First-principles data

DFT (r2SCAN) predicts that Ni (space group Fm-3m) has an average volume per atom of 10.5 A^3/atom. In experiments on it, the volume is 10.94 Å³/atom (293 K, diffraction).
PBEsol+D3(BJ) predicts that CaZn$_{2}$P$_{2}$ (space group P$\bar{3}$m1) (-1% biaxial strain in the (0001) plane) has an orientationally averaged effective hole mass (harmonic average) of 0.220 mₑ, a strain energy of 2.550 meV per atom and a mean biaxial stress (tension positive) of -2.083 GPa.